formula & symmetry & functional & result & experimental value \\
\hline
Er2TbNa3S6 & C2/m, #12 & r²SCAN & electrons per atom (filled shells, Tb 5d) 1.8; electrons per atom (filled shells, Er 5d) 1.8; electrons per atom (filled shells, S 3p) 4.9; band centre from the valence band top (filled shells, S 3p) -1.58 eV & - \\
InMnSr2Se5 & Cmc2_1, #36 & r²SCAN+rVV10 & band centre from the Fermi level (filled shells, Se 4p) -2.29 eV & - \\
Ru2ZnSr3O9 & P2_1/c, #14 & r²SCAN & largest spin moment within a sphere 1.43 μB; best other order less best altermagnet -16 meV per magnetic atom & - \\
Mg4Zn3 & P6/mmm & r²SCAN & bulk modulus 56 GPa & - \\
Ca3Ga2Al3 & P63/mmc & r²SCAN & wavelength (dip in reflectance) 630 nm; reflectance (dip in reflectance) 54 % & - \\
Ti2Te2O5F5 & P2_1/m, #11 & r²SCAN+U+rVV10 & energy above hull 50 meV/atom; density 4.46 g/cm³; formation energy with spin-orbit coupling -2.534 eV/atom & - \\
KIrP2O8 & C2/m, #12 & r²SCAN & electron density of states mass 7.8 m_e; effective density of conduction states at 300 K 5.5e+20 per cm³; distance to the next conduction band of its spin 0.19 eV; hole mass 8.8 m_e; hole density of states mass 15 m_e; effective density of valence states at 300 K 1.5e+21 per cm³ & - \\
La3CuAl3 & C2/m & r²SCAN & interband ε2 (3 eV) 12; interband ε2 (5 eV) 6.7 & - \\
SnCuRhHf & F-43m, #216 & r²SCAN & bulk over shear modulus 6.81; longitudinal sound speed 4.15 km/s; transverse sound speed 1.45 km/s; mean sound speed 1.65 km/s; Debye temperature 193 K; minimum lattice thermal conductivity 0.61 W/(m K) & - \\
BaSrFe4O8 & Imm2 & r²SCAN+U & volume 15 Å³ per atom & BaSrFe4O8 (P-31m): volume 14.83 Å³/atom (diffraction) \\
PdPt4InGe & P4/mmm & r²SCAN & electrons per atom (filled shells, Pd 4d) 9.3; band centre from the Fermi level (filled shells, Pd 4d) -2.61 eV; electrons per atom (filled shells, Pt 5d) 9.0; band centre from the Fermi level (filled shells, Pt 5d) -3.04 eV; electrons per atom (filled shells, In 5s) 1.1; band centre from the Fermi level (filled shells, In 5s) -6.47 eV & - \\
Mn3Cr2Sn(PO4)6 & P1 & r²SCAN+U & electrons per atom (filled shells, Mn 3d) 5.0; band centre from the valence band top (filled shells, Mn 3d) -3.66 eV; electrons per atom (filled shells, Cr 3d) 4.0; band centre from the valence band top (filled shells, Cr 3d) -4.07 eV; electrons per atom (filled shells, Sn 5s) 0.6; band centre from the valence band top (filled shells, Sn 5s) -10.04 eV & - \\